rhombohedral PbNb2O6 (R3m): calculated and measured properties

### Volume
| source | value | notes |
|---|---|---|
| experiment | 13.62 Å³/atom | diffraction |
| HSE06 | 13.89 Å³/atom | calculated |
| r2SCAN+rVV10 | 13.45 Å³/atom | calculated |
| r2SCANh | 13.68 Å³/atom | calculated |
| r²SCAN | 13.77 Å³/atom | calculated |

### Density
| source | value | notes |
|---|---|---|
| experiment | 6.48 g/cm³ | changbaiite |
| r2SCAN+rVV10 | 6.71 g/cm³ | calculated |
| r2SCANh | 6.59 g/cm³ | calculated |
| r²SCAN | 6.55 g/cm³ | calculated |
| HSE06 | 6.49 g/cm³ | calculated |